Calculated properties

compound & symmetry & system & measured & method & remark & result \\
\hline
CsCl-type rubidium bromide & Pm-3m & using the CsBr cell parameters & unstrained RbBr (Fm-3m): electronic permittivity 2.3; unstrained RbBr (rocksalt, Fm-3m): refractive index 1.55 (single crystal) & PBE+D3(BJ) & - & mean electronic relative permittivity 2.707; long-wavelength refractive index (mean over directions) 1.645; birefringence (extraordinary less ordinary index) 0.000 \\
Na2TaNbO6 & R3 & - & - & r2SCAN & - & energy of formation -2.86 eV/atom \\
B$_{5}$AlN$_{6}$ & R3 & uniaxially strained by +2% along [0001] & - & PBE & - & volume 6.8 Å³/atom \\
YBaCuRuO5 & P4mm & -0.8% biaxial strain in the (001) plane & - & PET-OMat-S (machine-learned potential) & - & energy relative to the unstrained cell 2.012 meV/atom; mean in-plane stress, positive in tension -3.069 GPa \\
Ta2NbN3 & P-6m2 & +1.6% uniaxial strain along [1-100] & - & MACE-MPA-0 (machine-learned potential) & - & energy relative to the unstrained cell 4.623 meV/atom; uniaxial stress, positive in tension 8.567 GPa \\
cubic potassium trifluoromanganate & - & - & ordered moment 5.1 μB (perovskite, for Mn, neutron diffraction) & BLYP & - & largest spin moment on one atom 4.458 μB \\
SiSn & Pmma & +0.75% biaxial strain in the (001) plane & - & PBE & - & volume 28.0 Å³/atom \\
ordered Ga$_{0.4}$Al$_{0.6}$P$_{0.4}$As$_{0.6}$ & R3m & - & - & PET-MAD-S 1.6 (machine-learned potential) & - & volume 21.9 Å³/atom \\
LiAlTi$_{2}$O$_{6}$ & P4/mmm & - & - & r2SCAN & - & volume 10.9 Å³/atom \\
AlBNSb & P-6m2 & - & - & r2SCAN+D3(BJ) & - & volume 19.9 Å³/atom \\
CrMnTe2 & P-3m1 & - & - & PBEsol & - & net moment 1.76 μB/atom \\
InAsAl$_{2}$P$_{4}$ & P3m1 & - & - & PBE+D3(BJ) & doubtful & density of states within about 0.2 eV of the Fermi level 0.139 states/eV per atom \\
GeZrO3 & Amm2 & - & - & PW91 & - & mean electron mass 0.60 m_e \\
Ga4AlN5 & Cm & - & - & PET-OMat-S+D3(BJ) (machine-learned potential) & - & lowest optical phonon at the zone centre (negative if imaginary) 156.6 cm⁻¹ \\
ZrTiMo4N6 & P-3m1 & +2.25% biaxial strain in the (0001) plane & - & PBEsol & - & density of states within about 0.4 eV of the Fermi level 0.401 states/eV per atom; energy relative to the unstrained cell 18.84 meV/atom; mean in-plane stress, positive in tension 12.85 GPa \\
Ni$_{2}$InSb & Fm-3m & P = 4 GPa & - & PBEsol & - & volume 15.2 Å³/atom \\
CoFe & P-6m2 & - & CoFe (Pm-3m): bulk modulus 188 GPa (300 K) & PBEsol & - & bulk modulus 307 GPa \\
Ca$_{2}$TiSnO$_{6}$ & P4/mmm & - & - & rigid-ion Morse (force field) & - & elastic constant C44 97.09 GPa \\
Ta2NbWSe8 & P-1 & - & - & PET-MAD-S 1.6 (machine-learned potential) & - & bulk modulus 71 GPa \\
KScHf$_{2}$O$_{6}$ & Amm2 & P = 15 GPa & - & PBEsol & - & lattice constant a 7.972 Å; lattice constant b 5.510 Å; lattice constant c 5.664 Å; density 7.169 g/cm³; mean distance to the nearest neighbour 2.048 Å; mean distance from the Sc site to its 5 nearest neighbours 2.140 Å \\
ordered HgSe$_{0.75}$Te$_{0.25}$ & P3m1 & - & - & Stillinger-Weber (force field) & - & lowest optical phonon at the zone centre (negative if imaginary) 28.85 cm⁻¹ \\
Al$_{3}$AsSb$_{2}$ & P3m1 & +3% (11-20) biaxial strain & - & PET-MAD-S 1.6+D3(BJ) (machine-learned potential) & - & lowest optical phonon at the zone centre (negative if imaginary) 50.33 cm⁻¹ \\
PbZrBr$_{6}$ & P312 & - & - & SevenNet-l3i5+D3(BJ) (machine-learned potential) & - & shear modulus (Hill average) 3.68 GPa; Young's modulus (Hill average) 9.89 GPa; elastic constant C11 18.45 GPa; elastic constant C12 10.68 GPa; elastic constant C13 4.33 GPa; elastic constant C33 19.00 GPa \\
Mn$_{2}$PCl & R3m & - & - & PBE & - & volume 17.9 Å³/atom \\
bismuth sesquioxide & Fd-3m & - & Bi2O3 (β (tetragonal)): Young's modulus 90 GPa (490 nm film on fused quartz, (021) oriented, nanoindentation) & r2SCAN+D3(BJ) & - & shear modulus (Hill average) 21.88 GPa; Young's modulus (Hill average) 55.78 GPa; elastic constant C11 64.75 GPa; elastic constant C12 29.50 GPa; elastic constant C44 25.29 GPa \\
wurtzite indium monoantimonide & P6$_{3}$mc & - & InSb (zincblende, F-43m): highest zone-centre phonon 179.6 cm⁻¹ (300 K, polarized micro-Raman) & PBEsol & without LO-TO splitting & top optical phonon 175 cm-1 \\
InAl$_{2}$P$_{3}$ & Imm2 & - & - & PBEsol+SOC & - & computed smallest direct gap 1.548 eV \\
3C-carborundum & F-43m & - & - & non-SCC DFTB (tight binding) & - & energy relative to the R3m structure -5.89 meV/atom \\
indium trichloride & - & 2D slab & - & PW91 & - & computed smallest direct gap 3.788 eV \\
hafnium germanate & P4/nbm & - & HfGeO4 (I41/a): bulk modulus 242 GPa & SevenNet-0 (machine-learned potential) & - & bulk modulus 237 GPa \\
ordered Sr$_{0.5}$Ca$_{0.5}$SnO$_{3}$ & P4/mmm & - & - & LDA & doubtful & hole mass (harmonic mean over directions) 0.978 m_e \\
PbSnBr$_{6}$ & R3 & - & - & HSE06 & - & computed smallest direct gap 2.525 eV \\